DFT results

At the PBE0@PBE level, Ge2NBr (Pmn21) shows a calculated smallest direct gap of 2.222 eV. According to vdW-DF-cx, a sheet of CdI2-type platinum diselenide (number of layers: 1) has a calculated smallest direct gap of 1.526 eV. At the HSE06@PBE level, a sheet of AgP2BiSe6 (R-3) (3-layer stack) shows a calculated smallest direct gap of 2.240 eV. When bulk AgP2BiSe6 (R-3) is measured, the smallest direct gap is 1.67 eV (20 K, micro-thermoreflectance). At the rev-vdW-DF2 level, a (100)-oriented surface of TlBiSSe (C2/m) (22.6 Å slab) shows a calculated smallest direct gap of 0.629 eV. As measured, bulk TlBiSSe (trigonal layered, hexagonal setting, S/Se disordered, R-3m) has a band gap of 0.03 eV (2 K, infrared magneto-transmission). According to HSE06@PBE, a (10-11)-oriented surface of PbSb2O6-type strontium metaantimonate (10.5 Å slab) has a calculated smallest direct gap of 3.946 eV. According to DFT-HSE06, 2H-germanium has a calculated smallest direct gap of 0.433 eV. According to DFT-PBE, a (010)-oriented surface of Al5GaSb6 (Cm) (13.2 Å slab) has a calculated smallest direct gap of 1.143 eV. According to DFT (LDA), Cd2ZnS2Se (P3m1) has a calculated smallest direct gap of 0.778 eV. According to PBE+D3(BJ), HfPtS4 (P2/m) has a calculated smallest direct gap of 0.917 eV. At the DFT-PBE level, a (100)-oriented surface of Na4ZrCO6 (C2) (14.0 Å slab) shows a calculated smallest direct gap of 3.076 eV. According to HSE06@PBE, a sheet of 2H-WS2 (P63/mmc) (4 layers) has a calculated smallest direct gap of 2.284 eV. Measurements on bulk WS2 (P63/mmc) find a smallest direct gap of 2.0 eV (300 K, A exciton transition energy, exciton binding not added). At the HSE06@PBE level, the (100) surface of Pb5Se4Te (C2/m) (6.3 Å film) shows a calculated smallest direct gap of 1.065 eV. According to DFT-PBE, the (0001) surface of alpha-quartz SiO2 (P3221) (7.3 Å film) has a calculated smallest direct gap of 3.744 eV. In the lab, bulk SiO2 (P42/mnm) shows an optical gap of 8.75 eV (single crystal, 290 K, optical absorption threshold). At the HSE06@PBE level, tetragonal strontium magnesium tungstate shows a calculated smallest direct gap of 4.765 eV. Experimentally, it has an optical gap of 3.6 eV (onset of absorption, approximate). According to DFT-PBE, a (010)-oriented surface of CdZn2O3 (Imm2) (20.4 Å slab) has a calculated smallest direct gap of 0.501 eV. According to PBEsol+D3, a (11-20)-oriented surface of MgZnNF (P-6m2) (5.3 Å slab) has a calculated smallest direct gap of 1.532 eV. According to DFT-PBE, a (0001)-oriented surface of ilmenite-type cadmium metastannate (20.0 Å slab) has a calculated smallest direct gap of 1.430 eV. As measured, bulk CdSnO3 (ilmenite, R-3) has a band gap of 3.07 eV. According to DFT-r2SCAN, a (100) film of zirconium oxide (about 10 Å thick, with sulfur in place of the outermost oxygen) has a calculated smallest direct gap of 2.010 eV. At the DFT (LDA) level, a sheet of Bi2Te3 (R-3m) (3 layers) shows a calculated smallest direct gap of 0.390 eV. Experimentally, bulk Bi2Te3 (R-3m) has a smallest direct gap of 0.18 eV. According to DFT-r2SCAN, a (10-11)-oriented surface of T2-MgAl2C2 (7.9 Å slab) has a calculated smallest direct gap of 1.943 eV. According to HSE06@PBE, a (11-20)-oriented surface of Mg2AsI (R3m) (6.7 Å slab) has a calculated smallest direct gap of 2.046 eV. According to DFT-HSE06, a (11-20)-oriented surface of wurtzite cadmium telluride (P6_3mc) (9.2 Å slab) has a calculated smallest direct gap of 2.484 eV. In the lab, CdTe (P63mc) shows a band gap of 1.47 eV (film, UV-Vis absorption). According to DFT-HSE06, a (11-20)-oriented surface of SnGeSeTe (R3m) (6.3 Å slab) has a calculated smallest direct gap of 1.322 eV. At the GLLB-SC level, a (10-10)-oriented surface of hexagonal cadmium selenide (3.7 Å slab) shows a calculated smallest direct gap of 3.104 eV. As measured, bulk CdSe (P63mc) has a band gap of 1.7 eV (bulk).